DFT results

| compound | space group | system | observed | functional | remark | calculated E_g [eV] |
|---|---|---|---|---|---|---|
| copper gallium indium oxide Cu2GaInO4 | P-3m1, trigonal | - | - | LDA | - | 0.35 |
| ordered Sc0.25Al0.75N | Cm, monoclinic | 46% unlike-species pairs, Cm ordering | - | r²SCANh | - | 4.96 |
| intermetallic PdCu4Al4Sn | Cm, monoclinic | ε_biax = +1.5% in the (001) plane | - | GGA-PBEsol | - | 0.00 |
| Ge2Si9C | P3m1 | -0.8% biaxial strain in the (0001) plane | - | LAK | - | 0.00 |
| In3AlP4 | Pmm2 | - | In3AlP4 (alloy, P63mc): band gap = 2.05 eV (nanostructure, 300 K, cathodoluminescence) | GGA-PBE | - | 0.96 |
| intermetallic BaAg5 | P6/mmm, hexagonal | - | - | r²SCAN | - | 0.00 |
| InPS4 | I-4 | +2% uniaxial strain along [100] | unstrained InPS4 (I-4): band gap = 3.44 eV | LDA | - | 2.12 |
| EuSrAsI | R3m, rhombohedral | strained +6.75% in shear between [1-100] and [0001] | - | HSEsol | - | 0.96 |
| SrAl2PbO6 | P4/mmm | at 2 GPa | - | r²SCAN | - | 0.00 |
| Co2Ti2SiGe | P-6m2, hexagonal | keeping the Co2Ni2SiGe lattice | - | LDA | - | 0.00 |
| Ca2H2ClBr | P4mm, tetragonal | ε_biax = -2% in the (001) plane | - | optB88-vdW | - | 4.12 |
| Sr3ZrHfTiO9 | Amm2, orthorhombic | ε_biax = -0.75% in the (100) plane | - | LDA | - | 2.59 |
| hafnium platinum sulfide HfPtS4 | P2/m, monoclinic | ε_biax = -1% in the (100) plane | - | GW (G₀W₀@PBE) | doubtful: the step to a band edge, which was taken from another method's bands, may not hold here | 1.36 |
| Al2NP | P-6m2, hexagonal | - | - | RPBE | - | 0.42 |
| Y2Sc2AlInSb6 | P2/m | - | - | HSE | - | 0.00 |
| zirconium platinum sulfide ZrPtS4 | P2/c, monoclinic | - | - | HSE06@PBE | - | 1.58 |
| stannite-type Cu2ZnSnS4 | - | ε_biax = +1.6% in the (100) plane | - | RPBE | - | 0.00 |
| tantalum telluride TaTe2 | P63/mmc, hexagonal | - | TaTe2 (C2/m): band gap = 0 eV (metallic, no gap) | r²SCAN+D3(BJ) | - | 0.00 |
| tungsten rhenium oxide WReO6 | P4/mmm, tetragonal | 3 GPa | - | revTPSS | - | 0.00 |
| Ga5Al3Sb3As5 | P3m1 | - | - | r²SCAN | doubtful: the gap is so narrow that the bands may be crossed or inverted | 0.11 |
| potassium rubidium chromium oxide K3RbCr2O8 | P-3m1, trigonal | - | - | HSE | doubtful | 4.37 |
| tantalum vanadium selenide Ta3VSe10 | Amm2, orthorhombic | - | - | GGA-PBEsol | - | 0.16 |
| BaC2 | C2/c | - | - | GW (G₀W₀@PBE) | - | 3.95 |
| Sc3Si2N3O4 | I-4m2, tetragonal | 7.5 GPa | - | TPSS | - | 1.50 |
| GeHf2O6 | C2, monoclinic | - | - | HSE06@PBE | - | 6.03 |
| lanthanum aluminum oxide LaAlO3 | P3m1, trigonal | keeping the LaScO3 lattice | unstrained LaAlO3 (R-3c): band gap = 5.6 eV (single crystal, optical measurement) | HSE | - | 3.14 |
| α-KHF2 | - | +1.5% strain applied along the [100] axis | - | HSE06@PBE | - | 9.09 |
| magnesium sulfide MgS | P63mc, hexagonal | P63mc symmetry prior to optimization | - | r²SCAN+D3(BJ) | - | 4.22 |
| ordered WSe1.25Te0.75 | P3m1, trigonal | - | - | HSE06@PBE | - | 0.91 |
| gold silver antimonide AuAg2Sb | P-6m2, hexagonal | - | - | r²SCAN | - | 0.00 |
| Zn6S3SeTe2 | Pmm2, orthorhombic | - | - | HSE06@PBE | - | 2.09 |
| cesium scandium niobium oxide CsScNb2O7 | P4/mmm, tetragonal | - | - | GGA-PBE | - | 1.01 |